First-principles data

Calculations on In3P2As (space group #44) with PBEsol yield a formation energy from the elements of -0.20 eV per atom.
Calculations on ordered Sc0.75Al0.25N (space group #139) (+1% biaxial strain in the (001) plane, other dimensions held) with PET-MAD-S 1.6 (machine-learned potential) yield a strain-induced change in total energy of 3.162 meV/atom and an average in-plane stress (tensile positive) of 4.645 GPa.
Calculations on ordered LiTa0.5Nb0.5O3 (space group #148) (-1% uniaxial strain along [11-20]) with PBEsol yield a cell parameter a of 5.158 angstrom, a lattice parameter c of 13.77 angstrom, a volumetric mass density of 6.059 g/cm^3, an average nearest-neighbor distance of 1.976 angstrom, a shortest center-to-vertex distance in the Ta coordination polyhedron of 1.981 angstrom and a longest Ta–X distance (X = first-shell neighbor) of 1.984 angstrom.
With rigid-ion Morse (force field), we obtain for ZrO2 (space group Pca21) (+0.8% uniaxial strain along [001]) an atomic volume of 11.5 Å³ per atom. In the lab, unstrained ZrO2 (Pca21) shows a volume of 11.28 Å³/atom (diffraction).
With LDA, we obtain for AuInO2 (space group P4mm) (remark: doubtful: it includes the strain energy of another functional's geometry) a formation energy from the elements of -0.48 eV per atom.
Calculations on Na4PbO4 (space group #2) with PBE (remark: doubtful) yield a mh* (harmonic average over directions) of 1.607 m0.
Calculations on Y3Si6N11 (space group #100) with PBEsol yield a cell parameter a of 9.889 angstrom, a lattice parameter c of 4.847 angstrom, a volumetric mass density of 4.128 g/cm^3 and an average nearest-neighbor distance of 1.813 angstrom.
Calculations on Rb2KAlF6 (space group #225) with r2SCAN (remark: doubtful) yield a mh* (harmonic average over directions) of 6.637 m0.
With PBE, we obtain for Co3Cu5 (space group #10) a formation energy from the elements of 0.15 eV per atom.
Calculations on ordered Sn0.25Ge0.75Br2 (space group #187) with rev-vdW-DF2 yield a mh* (harmonic average over directions) of 1.709 m0.
With PBEsol, we obtain for BaNaSi4 (space group #10) a formation energy from the elements of -0.18 eV per atom.
With PET-OMat-S (machine-learned potential), we obtain for TiNb2Mo3N6 (space group P3m1) an atomic volume of 10.4 Å³ per atom.
With LDA, we obtain for Cd3Mg4S4Se3 (space group #160) (+1.2% biaxial strain in the (11-20) plane) an average electron effective mass of 0.16 m0.
Calculations on a two-dimensional (2D) nanosheet of NbMoS4 (+3% uniaxial strain in its plane, at right angles to a shortest lattice vector) with GFN1-xTB (tight binding) yield an average DOS within approximately ±0.2 eV of the Fermi level of 0.885 states/eV per atom, a strain-induced change in total energy of 5.741 meV/atom and a 2D uniaxial stress σ (positive in tension) of 1.827 N/m.
Calculations on CsCl-type TiFe with PBE yield a mean magnitude of the group velocity on the Fermi surface of 4.518 10⁵ m/s.
Calculations on ordered ZnS0.5Te0.5 (space group #156) (-1.5% biaxial strain in the (11-20) plane) with PBEsol yield a strain-induced change in total energy of 3.930 meV/atom and an average in-plane stress (tensile positive) of -1.678 GPa.
With PBEsol, we obtain for ordered Zr2AlSb0.5P0.5 (space group #6) a cell parameter a of 5.434 angstrom, a unit cell dimension b of 3.885 angstrom, a lattice parameter c of 7.240 angstrom, a volumetric mass density of 6.208 g/cm^3, an average nearest-neighbor distance of 2.667 angstrom and a conventional unit cell angle β of 90.17 degrees.
With PET-MAD-S 1.6 (machine-learned potential), we obtain for ZB InP an atomic volume of 25.7 Å³ per atom. In the lab, it shows a volume of 25.27 Å³/atom (diffraction).
Calculations on ordered Mg0.5Cd0.25Zn0.25O (space group #156) (P3m1 order with 40% unlike pairs) with PBEsol yield an atomic volume of 12.9 Å³ per atom.
Calculations on W2MoO9 (space group #65) (at 5 GPa) with RPBE yield an atomic volume of 15.0 Å³ per atom.
With PBEsol, we obtain for L12 MgAg3 an average DOS within approximately ±0.2 eV of the Fermi level of 0.285 states/eV per atom and a mean magnitude of the group velocity on the Fermi surface of 11.96 10⁵ m/s.
Calculations on LiCrAsBr (space group #156) (on the lattice of LiCrAsI) with PBE yield a largest local spin magnetic moment μ_spin of 2.964 μB.
With r2SCAN, we obtain for NaCl-type LiBr a formation energy from the elements of -1.84 eV per atom. When it is measured, the formation enthalpy is -350 kJ/mol (cubic).
Calculations on Bi2FeAlO6 (space group #146) (+1% uniaxial strain along [0001]) with SCAN yield a magnetic moment of 0.50 Bohr magnetons per atom.
Calculations on Ti4In2NO (space group #164) with PBEsol yield an atomic volume of 14.0 Å³ per atom.
With PBE, we obtain for Ag2CuIn (space group #156) an atomic volume of 18.0 Å³ per atom.
With PBE, we obtain for ordered Ta1.5Nb0.5CrN3 (space group #6) (no spin) a cell parameter a of 5.108 angstrom, a unit cell dimension b of 2.842 angstrom, a lattice parameter c of 8.850 angstrom, a volumetric mass density of 10.65 g/cm^3 and an average nearest-neighbor distance of 2.053 angstrom.
Calculations on ordered Al0.875Ga0.125P0.5As0.5 (space group #25) with PET-OMAD-S (machine-learned potential) yield a formation energy from the elements of -0.48 eV per atom.
Calculations on AlBN2 (space group #156) (-4.5% biaxial strain in the (0001) plane) with PBE yield a strain-induced change in total energy of 67.67 meV/atom and an average in-plane stress (tensile positive) of -31.33 GPa.
Calculations on SnSi2CGe2 (space group #44) (+1% biaxial strain in the (001) plane) with LDA yield a calculated band gap of 0.00 eV.
Calculations on LaRhGe3 (space group #107) (-1.2% biaxial strain in the (110) plane) with PBEsol yield an average DOS within approximately ±0.2 eV of the Fermi level of 0.339 states/eV per atom, a strain-induced change in total energy of 3.359 meV/atom and an average in-plane stress (tensile positive) of -2.308 GPa.
Calculations on TiNb3Ru6Al2 (space group #164) with PBEsol yield an atomic volume of 14.5 Å³ per atom.